DFT results

intermetallic Li2IrZn (space group F-43m, No. 216)
functional: PET-OMAD-S (machine-learned potential)
remark: without LO-TO splitting
highest Γ-point phonon frequency: 425 1/cm

intermetallic CdLiBi (space group P4/nmm, No. 129)
functional: DFT (r2SCAN)
remark: without LO-TO splitting
highest Γ-point phonon frequency: 298 1/cm

sodium vanadium fluoride Na2VF6 (space group P-31m, No. 162)
functional: PET-OMat-S (machine-learned potential)
remark: without LO-TO splitting
highest Γ-point phonon frequency: 573 1/cm

rubidium lutetium selenide RbLuSe2 (space group R-3m, No. 166), +2.25% shear strain between [11-20] and [1-100]
functional: revPBE+D3
remark: without LO-TO splitting
highest Γ-point phonon frequency: 175 1/cm

bismuth iron aluminum oxide Bi2FeAlO6 (space group R3, No. 146)
functional: MACE-MPA-0 (machine-learned potential)
remark: not the ground state; without LO-TO splitting
highest Γ-point phonon frequency: 616 1/cm

In4BP3Sb2 (space group Cm, No. 8)
functional: PET-OMat-S+D3(BJ) (machine-learned potential)
remark: without LO-TO splitting
highest Γ-point phonon frequency: 647 1/cm

intermetallic FeMn (space group Pm-3m, No. 221)
functional: MEAM (force field)
remark: without LO-TO splitting
highest Γ-point phonon frequency: 232 1/cm

zinc-blende CdO, -2% biaxial strain in the (110) plane
functional: DFT (LDA)
remark: without LO-TO splitting
highest Γ-point phonon frequency: 378 1/cm
observed: unstrained CdO (rocksalt, Fm-3m): highest zone-centre phonon = 262 cm⁻¹ (infrared measurements)

intermetallic Mn3Co3Pt2 (space group P-4m2, No. 115)
functional: PET-OMat-S (machine-learned potential)
remark: without LO-TO splitting
highest Γ-point phonon frequency: 244 1/cm

Y2PtSnO6 (space group R-3)
functional: SevenNet-0 (machine-learned potential)
remark: without LO-TO splitting
highest Γ-point phonon frequency: 548 1/cm

intermetallic HgIn (space group R-3m, No. 166), +2.4% biaxial strain in the (0001) plane
functional: DFT (r2SCAN)
remark: doubtful: the k-mesh, or the interpolation on it, may be too coarse; without LO-TO splitting
highest Γ-point phonon frequency: 119 1/cm

In2AlGaS6 (space group R3)
functional: MACE-MPA-0 (machine-learned potential)
remark: without LO-TO splitting
highest Γ-point phonon frequency: 328 1/cm